Simulation summary

InAlAsBi (space group Pmm2) by PET-OMat-S (machine-learned potential) → G_VRH 21.07 GPa, Hill-averaged Young's modulus 54.39 GPa, ν (Hill average) 0.291, longitudinal wave speed cL in a polycrystal 3.554 km s⁻¹, transverse sound velocity vt of the polycrystalline aggregate 1.931 km s⁻¹, θD^el 203.6 K
lithium iron(III) oxide (space group C2/m) by SevenNet-0 (machine-learned potential) (remark: doubtful: it relaxed to a cell whose proportions differ from the given one's by over 8%) → G_VRH 53.00 GPa, Hill-averaged Young's modulus 134.3 GPa, highest Γ-point phonon frequency of the simulation cell 560.1 cm^-1, ν (Hill average) 0.268, longitudinal wave speed cL in a polycrystal 6.337 km s⁻¹, transverse sound velocity vt of the polycrystalline aggregate 3.570 km s⁻¹
InAuP2 (space group R3m) by PET-OMAD-S (machine-learned potential) → G_VRH 11.69 GPa, Hill-averaged Young's modulus 33.46 GPa, second-order elastic constant C11 108.8 GPa, second-order elastic constant C12 70.62 GPa, second-order elastic constant C13 65.61 GPa, second-order elastic constant C33 104.1 GPa
Lu2Pb2O7 (space group C2/m) by SevenNet-l3i5 (machine-learned potential) → G_VRH 19.38 GPa, Hill-averaged Young's modulus 54.08 GPa, ν (Hill average) 0.396, longitudinal wave speed cL in a polycrystal 3.795 km s⁻¹, transverse sound velocity vt of the polycrystalline aggregate 1.578 km s⁻¹, θD^el 206.7 K
PtIrGeSi (space group Pmn2_1) by MACE-MPA-0 (machine-learned potential) → G_VRH 73.03 GPa, Hill-averaged Young's modulus 194.4 GPa
Cr2W3N5 (space group P-6m2) by PET-OMat-S (machine-learned potential) → G_VRH 89.33 GPa, Hill-averaged Young's modulus 237.6 GPa, second-order elastic constant C11 460.0 GPa, second-order elastic constant C12 119.3 GPa, second-order elastic constant C13 91.93 GPa, second-order elastic constant C33 570.0 GPa
wurtzite silicon carbide, started as wurtzite by DFT (PBE) → G_VRH 182.9 GPa, Hill-averaged Young's modulus 427.2 GPa, second-order elastic constant C11 491.5 GPa, second-order elastic constant C12 103.1 GPa, second-order elastic constant C13 52.21 GPa; vs experiment: SiC (phase not stated): shear modulus 170 GPa (polycrystal, 298 K); SiC (α, hexagonal, P63mc): Young's modulus 480 GPa
MnFeNi2 (space group Pmmm) by SevenNet-l3i5 (machine-learned potential) → G_VRH 64.31 GPa, Hill-averaged Young's modulus 167.5 GPa
rock-salt LiCl (space group Fm-3m) by PBEsol+SOC → G_VRH 23.57 GPa, Hill-averaged Young's modulus 57.84 GPa, second-order elastic constant C11 63.63 GPa, second-order elastic constant C12 21.11 GPa, second-order elastic constant C44 25.25 GPa; vs experiment: shear modulus 19.23 GPa (NaCl structure, polycrystal, 298 K, Voigt-Reuss-Hill average of single-crystal constants, from single-crystal elastic constants), Young's modulus 47.97 GPa (NaCl structure, polycrystal, 298 K, Voigt-Reuss-Hill average of single-crystal constants, from single-crystal elastic constants), C11 49.4 GPa (rock-salt, single crystal, 298 K), C12 23.1 GPa (single crystal, 300 K), C44 24.6 GPa (NaCl structure, single crystal, 298 K, adiabatic, ultrasonic)
lanthanum platinum bismuthide (space group F-43m), on the lattice of LuPtBi by PET-OMat-S (machine-learned potential) → G_VRH 50.28 GPa, Hill-averaged Young's modulus 135.3 GPa, second-order elastic constant C11 234.5 GPa, second-order elastic constant C12 101.3 GPa, second-order elastic constant C44 41.62 GPa, ν (Hill average) 0.345
aluminum by PET-OMAD-S (machine-learned potential) → G_VRH 37.25 GPa, Hill-averaged Young's modulus 96.99 GPa, second-order elastic constant C11 122.0 GPa, second-order elastic constant C12 61.32 GPa, second-order elastic constant C44 42.71 GPa, ν (Hill average) 0.302; vs experiment: shear modulus 25 GPa (approximate), Young's modulus 70 GPa (bulk), C11 106.43 GPa (fcc, single crystal, 300 K, adiabatic), C12 60.8 GPa (fcc, single crystal), C44 28.5 GPa (cubic, single crystal, 298 K), Poisson's ratio 0.34
CsPd2O3 (space group R-3m) by MACE-MPA-0 (machine-learned potential) → G_VRH 18.76 GPa, Hill-averaged Young's modulus 50.21 GPa, second-order elastic constant C11 92.61 GPa, second-order elastic constant C12 46.00 GPa, second-order elastic constant C13 28.35 GPa, second-order elastic constant C33 79.71 GPa
CoAuCuIn (space group F-43m) by PET-OMat-S (machine-learned potential) → G_VRH 25.48 GPa, Hill-averaged Young's modulus 71.52 GPa, second-order elastic constant C11 126.2 GPa, second-order elastic constant C12 122.1 GPa, second-order elastic constant C44 75.41 GPa, ν (Hill average) 0.404
zinc metasilicate (space group C2/m) by MACE-MPA-0 (machine-learned potential) → G_VRH 53.54 GPa, Hill-averaged Young's modulus 145.0 GPa, ν (Hill average) 0.354, longitudinal wave speed cL in a polycrystal 7.062 km s⁻¹, transverse sound velocity vt of the polycrystalline aggregate 3.357 km s⁻¹, θD^el 523.8 K
Ir6PbGe (space group P-6m2) by SevenNet-l3i5 (machine-learned potential) → G_VRH 17.39 GPa, Hill-averaged Young's modulus 50.54 GPa, second-order elastic constant C11 201.9 GPa, second-order elastic constant C12 130.1 GPa, second-order elastic constant C13 183.6 GPa, second-order elastic constant C33 354.9 GPa
ordered Mg0.5Cd0.5Sc2Al (space group R-3m) by PET-OMat-S (machine-learned potential) → G_VRH 37.55 GPa, Hill-averaged Young's modulus 94.96 GPa, second-order elastic constant C11 144.0 GPa, second-order elastic constant C12 38.72 GPa, second-order elastic constant C13 18.92 GPa, second-order elastic constant C33 163.2 GPa
Pb2LaTaO6 (space group C2/m) by SevenNet-l3i5+D3(BJ) (machine-learned potential) → G_VRH 36.04 GPa, Hill-averaged Young's modulus 97.32 GPa, ν (Hill average) 0.350, longitudinal wave speed cL in a polycrystal 4.189 km s⁻¹, transverse sound velocity vt of the polycrystalline aggregate 2.013 km s⁻¹, θD^el 270.2 K
Ta6PtAl (space group P-4m2) by PET-OMat-S (machine-learned potential) → G_VRH 72.18 GPa, Hill-averaged Young's modulus 192.2 GPa, second-order elastic constant C11 327.1 GPa, second-order elastic constant C12 124.2 GPa, second-order elastic constant C13 119.9 GPa, second-order elastic constant C33 331.4 GPa
Sn4Si3C (space group Pm) by GFN1-xTB (tight binding) → G_VRH 39.02 GPa, Hill-averaged Young's modulus 105.0 GPa
IrPtCu6 (space group P-6m2) by MACE-MPA-0 (machine-learned potential) → G_VRH 49.66 GPa, Hill-averaged Young's modulus 135.1 GPa, second-order elastic constant C11 237.2 GPa, second-order elastic constant C12 145.9 GPa, second-order elastic constant C13 101.4 GPa, second-order elastic constant C33 274.2 GPa
aluminum arsenide (space group Pa-3) by MACE-MPA-0 (machine-learned potential) → G_VRH 34.56 GPa, Hill-averaged Young's modulus 87.52 GPa, second-order elastic constant C11 103.9 GPa, second-order elastic constant C12 41.65 GPa, second-order elastic constant C44 37.04 GPa, ν (Hill average) 0.266; vs experiment: AlAs (F-43m): shear modulus 44 GPa, Young's modulus 116 GPa, Poisson's ratio 0.27
Li3Mg3Ag2 (space group Amm2) by PET-OMat-S (machine-learned potential) → G_VRH 12.45 GPa, Hill-averaged Young's modulus 33.31 GPa
AlGaMgSe4 (space group R3m) by MACE-MPA-0 (machine-learned potential) → G_VRH 15.94 GPa, Hill-averaged Young's modulus 42.05 GPa, second-order elastic constant C11 68.22 GPa, second-order elastic constant C12 31.27 GPa, second-order elastic constant C13 19.41 GPa, second-order elastic constant C33 72.15 GPa
In2ScAlO6 (space group P-6m2) by SevenNet-0 (machine-learned potential) → G_VRH 62.88 GPa, Hill-averaged Young's modulus 167.8 GPa, second-order elastic constant C11 256.7 GPa, second-order elastic constant C12 154.8 GPa, second-order elastic constant C13 112.4 GPa, second-order elastic constant C33 254.2 GPa